{"formula": "Br3KYb", "sg": "Pm-3m", "xc": "HSE", "remark": "4f levels left out", "theoretical bandgap [eV]": 5.1}
{"formula": "CoV2", "sg": "I4/mcm", "xc": "HSE", "lowest optical phonon frequency at Γ (imaginary shown as negative) [1/cm]": 143.2}
{"formula": "MnP-type ruthenium monophosphide", "xc": "RPA@r2SCAN", "heat of formation [eV/atom]": -0.5}
{"formula": "C10H4F2O2S", "sg": "Pnma", "xc": "DD-PBE0", "theoretical smallest valence-to-conduction band gap at the same k-point [eV]": 6.298}
{"formula": "Al9Mn2Sr", "sg": "P6/mmm", "xc": "r²SCAN", "mean density of states in a window of roughly ±0.4 eV centred on EF [states/eV per atom]": 0.324, "spin polarization P close to the Fermi level [%]": -42.85, "maximum local spin moment [μ_B]": 1.988}
{"formula": "GaMg4Sn5", "sg": "P4/mmm", "xc": "r2SCAN+rVV10", "mean density of states in a window of roughly ±0.2 eV centred on EF [states/eV per atom]": 0.404}
{"formula": "ordered Sn0.75Ge0.25Te", "sg": "Fmmm", "xc": "r²SCAN", "theoretical bandgap [eV]": 0.0}
{"formula": "CuS7Sc3Si", "sg": "P63", "case": "+2.25% shear strain between [1-100] and [11-20]", "xc": "r²SCAN", "strain energy per atom [meV atom⁻¹]": 1.150, "τ [GPa]": 0.873}
{"formula": "C6H4BrNO", "sg": "P21/c", "xc": "LDA", "remark": "doubtful", "conduction-band effective mass [m_0]": 7.40}
{"formula": "CoIr2MoSi3V2", "sg": "Amm2", "xc": "GGA-PBEsol", "cell volume per atom [Å^3/atom]": 13}
{"formula": "orthorhombic mercuric oxide", "case": "+1.5% uniaxial strain along [100]", "xc": "PET-OMat-S+D3(BJ) (machine-learned potential)", "cell volume per atom [Å^3/atom]": 17, "expt.": "unstrained HgO (Pnma): volume = 16.07 Å³/atom (diffraction)"}
{"formula": "Pt2Se8SnZr", "sg": "P1", "case": "+2% biaxial strain in the (001) plane, other dimensions held", "xc": "r2SCAN+rVV10", "theoretical bandgap [eV]": 0.7}